{"formula": "delafossite CuInO2", "sg": "R-3m", "xc": "PET-OMat-S+D3(BJ) (machine-learned potential)", "volume [Å³ per atom]": 14, "experimental value": "volume = 13.60 Å³/atom (diffraction)"}
{"formula": "InCuO", "sg": "No. 15", "xc": "r²SCAN", "volume [Å³ per atom]": 18}
{"formula": "SrPbTi2O6", "sg": "No. 25", "xc": "PBE", "volume [Å³ per atom]": 14}
{"formula": "H4MnO2Br2", "sg": "No. 12", "case": "+1% uniaxial strain along [010]", "xc": "PBEsol", "remark": "not the ground state", "volume [Å³ per atom]": 14}
{"formula": "B2 TmMg", "sg": "No. 221", "xc": "r²SCAN", "volume [Å³ per atom]": 28, "experimental value": "volume = 26.24 Å³/atom (diffraction)"}
{"formula": "spinel CdIn2O4", "sg": "No. 227", "xc": "RPBE", "volume [Å³ per atom]": 15, "experimental value": "volume = 13.75 Å³/atom (diffraction)"}
{"formula": "LuTaO4", "sg": "No. 115", "case": "at 6 GPa", "xc": "PBEsol", "volume [Å³ per atom]": 11, "experimental value": "LuTaO4 (P2/c) at ambient pressure: volume = 11.92 Å³/atom (diffraction)"}
{"formula": "HfNb3C2N2", "sg": "No. 187", "xc": "PBE", "volume [Å³ per atom]": 11}
{"formula": "HfPtS4", "sg": "No. 12", "xc": "r2SCAN+rVV10", "volume [Å³ per atom]": 21}
{"formula": "Sn2Ge3Si3", "sg": "No. 8", "case": "+0.8% uniaxial strain along [001]", "xc": "LDA", "volume [Å³ per atom]": 24}
{"formula": "Hf2SiN4", "sg": "No. 227", "case": "+3% biaxial strain in the (111) plane", "xc": "PBEsol", "volume [Å³ per atom]": 12}
{"formula": "WRu3O8", "sg": "P2/m", "xc": "LDA", "volume [Å³ per atom]": 10}